| Crystal | Symmetry | Case | Functional | Calculated minimum direct band gap [eV] | measured |
|---|---|---|---|---|---|
| BiTaO4 | Cm | (010) surface, 5.9 Å film | DFT-HSE06 | 4.780 | bulk BiTaO4 (P-1): band gap = 2.77 eV (powder, UV-visible diffuse reflectance) |
| potassium cyanide | Cc, No. 9 | - | DFT-r2SCAN | 6.040 | - |
| LuScO3 | Pnma | - | HSE12 | 7.116 | - |
| CsAuH3 | I4/mmm | (100) surface, 12.5 Å film | HSEsol | 4.015 | - |